Calculated properties

LaNi12B6 (Cmc2_1, No. 36); revPBE+D3; spin moment per Ni atom 0.00 μ_B
bcc Fe (Im-3m, No. 229); rev-vdW-DF2; a-axis lattice constant 2.810 angstrom [experimental value: a = 2.87 Å (298 K)]
vysotskite (PdS) (P42/m); HSE06; a-axis lattice constant 6.444 angstrom; lattice parameter c 6.617 angstrom [experimental value: a = 6.43, c = 6.63 Å (tetragonal)]
orthorhombic BiTaO4, on the r2SCAN structure; G0W0 from r²SCAN, plus r²SCAN's shift by spin-orbit coupling; theoretical bandgap 4.4 eV [experimental value: BiTaO4 (phase not stated): band gap 2.7 eV]
C15 TmPt2; vdW-DF-cx; cell volume per atom 18 Å³/atom [experimental value: volume 17.97 Å³/atom (diffraction)]
6H-perovskite Ba3ZnSb2O9; r²SCAN+D3 (remark: of the electrons alone, at long wavelengths); refractive index 1.99; birefringence 0.0310
B2 NiAl; r²SCAN+D3; bulk modulus B_0 184 GPa [experimental value: bulk modulus 158 GPa]
perovskite KCoF3 (Pm-3m); MS2; formation energy per atom -2.4 eV per atom
forsterite (Mg2SiO4); rVV10; a-axis lattice constant 10.283 angstrom; lattice parameter b 6.034 angstrom; lattice parameter c 4.805 angstrom [experimental value: a = 10.198, b = 5.983, c = 4.753 Å (neutron powder diffraction, on the paper's own axes)]
chalcopyrite CuInS2 (I-42d, No. 122), on the r2SCAN structure; r²SCANh; theoretical smallest direct gap 1.02 eV [experimental value: band gap 1.5 eV (chalcopyrite)]
B19 TiPt (Pmma, No. 51); r²SCAN+D4; formation energy per atom -1.0 eV per atom
A15 Nb3Au; r²SCAN+D4; cell volume per atom 18 Å³/atom [experimental value: volume 17.66 Å³/atom (diffraction)]
HgCl2 (Pnma, No. 62), on the r2SCAN+rVV10 structure; QSGW; theoretical bandgap 6.1 eV [experimental value: band gap 4.4 eV]
SrCd2Sb2 (P-3m1, No. 164); r²SCAN+rVV10, corrected for spin-orbit coupling; formation energy per atom -0.6 eV per atom
rhombohedral SbI3 (R-3); optB86b-vdW; a-axis lattice constant 7.421 angstrom; lattice parameter c 20.601 angstrom [experimental value: a = 7.5, c = 20.93 Å (DO5)]
Ta2AlC MAX phase (P6_3/mmc, No. 194); PBE+D3; isotropic modulus of rigidity 132 GPa; orientation-averaged Young's modulus 328 GPa; Poisson coefficient ν in the isotropic approximation 0.237; single-crystal elastic constant C11 362 GPa; single-crystal elastic constant C12 126 GPa; single-crystal elastic constant C13 137 GPa [experimental value: shear modulus 121 GPa (211 MAX phase), Young's modulus 292 GPa (211 MAX phase), Poisson's ratio 0.2 (211 MAX phase)]
KZn4(BO3)3 (P2/c, No. 13); PBEsol; a-axis lattice constant 6.931 angstrom; lattice parameter b 4.994 angstrom; lattice parameter c 12.533 angstrom; unit cell parameter beta 93.46 °
RuIn3 (P4_2/mnm, No. 136), on the r2SCAN structure; r²SCAN with independent particles and HSE06's gap, where absorption reaches 1 per μm (remark: by direct transitions alone, 0.58 eV above the indirect gap); theoretical E_g (optical) 1.15 eV
pyrite FeS2 (Pa-3, No. 205); r²SCAN-L; a-axis lattice constant 5.430 angstrom [experimental value: a = 5.418 Å (pyrite)]
Ba2B10O17 (P-1); BLYP (remark: it relaxed far from the starting structure); cell volume per atom 12 Å³/atom [experimental value: volume 10.64 Å³/atom (296 K, diffraction)]
rutile-type CoF2; HSE06+D3 (remark: D3 may have made this false); cell volume per atom 12 Å³/atom [experimental value: volume 11.69 Å³/atom (diffraction)]
Na2Zn3(SeO3)4 (C2/c, No. 15); r²SCAN+D4; a-axis lattice constant 12.010 angstrom; lattice parameter b 6.687 angstrom; lattice parameter c 14.489 angstrom; unit cell parameter beta 90.44 °
InVO4 (Cmcm), on the r2SCAN structure; GLLB-SC; theoretical bandgap 5.0 eV
chalcopyrite ZnSnP2 (I-42d); r²SCAN+D4; cell volume per atom 22 Å³/atom
Ba2YInTe5 (Cmc2_1, No. 36); PBE; cell volume per atom 37 Å³/atom [experimental value: volume 35.49 Å³/atom (153 K, diffraction)]
elpasolite Cs2AgBiBr6; revPBE+D3 (remark: without LO-TO splitting); highest Γ-point phonon frequency 171 cm^-1 [experimental value: highest zone-centre phonon 175 cm⁻¹ (single crystal, Raman spectroscopy at 532 nm)]
cristobalite-type BPO4 (I-4); r²SCAN; a-axis lattice constant 4.352 angstrom; lattice parameter c 6.659 angstrom [experimental value: a = 4.338, c = 6.651 Å (tetragonal, ordered low-cristobalite superstructure, 293 K, powder X-ray diffraction with LaB6 standard)]
T′-Nd2CuO4 (I4/mmm, No. 139); LAK; a-axis lattice constant 3.992 angstrom; lattice parameter c 12.387 angstrom [experimental value: a = 3.945, c = 12.171 Å (diffraction)]
rocksalt NiO; r²SCAN+rVV10; v_L 7.21 km/s; transverse sound speed c_T 3.84 km/s; T_D 612 K [experimental value: longitudinal speed of sound 6.58 km/s (298 K), transverse speed of sound 3.68 km/s (293 K), Debye temperature 578 K (NaCl structure, from elastic constants, from measured elastic constants)]
α-Sn; r²SCAN+rVV10; ν_TO(Γ) 192 cm^-1; zone-center LO phonon frequency 192 cm^-1 [experimental value: zone-centre TO phonon 5.897 THz (α (diamond)), zone-centre LO phonon 6 THz, or 200 cm⁻¹ (α (diamond type))]
α-SrSiO3; r²SCAN+rVV10; formation energy per atom -3.3 eV per atom [experimental value: formation enthalpy -1633 kJ/mol (298 K, Kubaschewski's thermochemical tables)]
ZnAl2O4 spinel (Fd-3m, No. 227); AM05; single-crystal elastic constant C33 288 GPa; single-crystal elastic constant C44 140 GPa; single-crystal elastic constant C66 140 GPa [experimental value: C44 139 GPa (spinel, single crystal, 298 K, Brillouin scattering)]